HgZn₄S₃Se₂ (Imm2); PET-MAD-S 1.6 (machine-learned potential); V/N 22.0 Å³ per atom
CuHg2AlTe4 (Pmn21); r2SCAN; median of the optical transition energies 3.504 eV
Ga₃Al₂N₃Sb₂ (Cm); PBEsol; formation energy from the elements -0.33 eV atom⁻¹
Fe-Cu compound Fe₃Cu₂ (P3̄m1); r2SCAN; D(E) averaged from about 0.2 eV below to about 0.2 eV above EF 0.789 states/eV per atom; spin polarisation in the vicinity of the Fermi level -65.89 %; highest spin magnetic moment among all atomic sites 2.957 μB
NaCuSe (Cmme), -1% biaxial strain in the (001) plane; HSE06+BSE; R at 589 nm 18.95 %; refractive index at a wavelength of 589 nm 2.542
NbPdSi (niobium palladium silicide) (Pnma), +2.4% biaxial strain in the (010) plane; HSE06; V/N 15.2 Å³ per atom
Ta-Ru-Co-Ga compound TaRuCoGa (F4̄3m), -1% biaxial strain in the (111) plane; PET-OMat-S (machine-learned potential); V/N 14.0 Å³ per atom
Mo₂In₂C (molybdenum indium carbide) (P6₃/mmc), +2% biaxial strain in the (0001) plane, other dimensions held; r2SCAN; nearest-neighbor distance averaged over all atoms 2.436 Å; shortest center-to-vertex distance in the In coordination polyhedron 2.856 Å; longest center-to-vertex distance in the In coordination polyhedron 3.219 Å
Ga₅C₃N (P6₃mc); r2SCAN; V/N 12.2 Å³ per atom
A15 V₃Pb (Pm3̄n); HSE06; formation energy from the elements 0.14 eV atom⁻¹
BaSr₂FeO₅ (barium strontium iron oxide) (Immm), spins alternating (001) planes; r2SCAN; D(E) averaged from about 0.4 eV below to about 0.4 eV above EF 0.275 states/eV per atom; highest spin magnetic moment among all atomic sites 2.560 μB; E − EFM (reference started ferromagnetic) 2.73 meV per Fe atom
C₁₈H₁₀Cl₂O₂S₂ (P1̄), at 3 GPa; r2SCAN+D4; theoretical lowest direct bandgap 1.301 eV [measured: C18H10Cl2O2S2 (P-1) at ambient pressure: optical gap 2.08 eV (295 K, optical spectroscopy)]
Nb-Au-Al compound NbAuAl (P6₃/mmc); HSE06 (remark: without LO-TO splitting); highest Γ-point phonon frequency 332 cm^-1
Li2Ba2AsBi (Pmma); PBEsol; total energy with respect to the P6̄m2-ordered phase 2.112 meV per atom
rock-salt YSe (Fm-3m); SevenNet-l3i5 (machine-learned potential); V/N 24.2 Å³ per atom [measured: volume 23.19 Å³/atom (diffraction)]
Y₂TaNbO₈ (yttrium tantalum niobium oxide) (Pnc2), at 12 GPa; PBEsol (remark: doubtful); hole conductivity effective mass (directional harmonic mean) 3.507 m0